When Cu_Pd (next to 8 Pd and 4 Te) in Au2Pd5Te (space group C2/m) (1 out of 20) is calculated with HSE06, the energy of substitution is -0.2 eV.
We ran r²SCAN on a Cu9Ag(100) slab (space group Cmmm) (7.3 Å thick) (remark: doubtful: the k-mesh, or the interpolation on it, may be too coarse) and found that its DOS within ~0.2 eV of EF is 0.292 states/eV per atom.
We ran HSE06 on neutral H_i in Sn2Mo (space group I4/mcm) (calculated in a cell of 24 atoms) and found that its DOS within ~0.4 eV of EF is 0.276 states/eV per atom.
We ran HSE06 on the (010) surface of Hf2Se3 (space group C2/c) (16.7 Å film) and found that its work function Φ is 4.0 eV.
When Na2KCsSe2 (space group P21/m) is calculated with r²SCAN, the direction-averaged hole mass mh (harmonic mean) is 1.278 m₀.
We ran r²SCAN on a Cd2BaCs2O4(010) slab (space group C2/m) (4.0 Å thick) and found that its surface energy σ is 0.4 J/m^2.
When CdRb4Br6 (space group R-3c) is calculated with r²SCAN, the a-axis length is 13.11 Å and the c is 16.36 Å. In the lab, it shows a = 13.033, c = 16.268 Å (diffraction).
We ran r²SCAN on neutral V_N (site 2 of 2) in Zr3N2 (space group R3m) (calculated in a cell of 35 atoms) and found that its avg. 1NN radial relaxation around the defect (+ outward, − inward) is 0.059 Å and its displacement d_max of the most displaced host atom is 0.082 Å.
When MnFePdNi (space group P3m1) is calculated with PBEsol+DMFT, the maximum PM-phase persistent d-shell moment is 0.868 μ_B, the highest instantaneous on-site magnetic moment of the d electrons is 2.300 μ_B and the mass enhancement factor is 1.944.
We ran r²SCAN on a PtLa2As2(10-10) slab (space group P63/mmc) (7.5 Å thick) and found that its calculated energy band gap is 0.0 eV.
We ran r²SCAN on neutral Mo_i in MoAcGeO6 (space group P312) (calculated in a cell of 27 atoms) and found that its DOS within ~0.4 eV of EF is 0.275 states/eV per atom, its electron spin polarization in an energy window around EF is 16.62 %, its cell spin magnetic moment is 6.161 μ_B and its maximum site-projected spin moment is 1.489 μ_B.
When Sc2HfB6 (space group P6/mmm) is calculated with r²SCAN, the formation energy per atom is -1.0 eV/atom.
We ran vdW-DF3-opt1 on Hf4SbAs2P (space group P-6m2) and found that its DOS within ~0.2 eV of EF is 0.254 states/eV per atom.
We ran r²SCAN on PdPt4La (space group P6/mmm) and found that its density is 15.27 g/cm3, its mean distance to the closest neighbouring atom is 2.768 Å, its a-axis length is 5.404 Å, its c is 8.822 Å and its average distance between Pd and its 6 nearest neighbours is 2.708 Å.
We ran rev-vdW-DF2 on SiGe2Sb3Te9 (space group Cm) and found that its average volume per atom is 30 A^3/atom.
When InScGaN3 (space group Cc) is calculated with PBEsol (remark: doubtful: it relaxed to a cell whose proportions differ from the given one's by over 8%), the calculated energy band gap is 1.8 eV.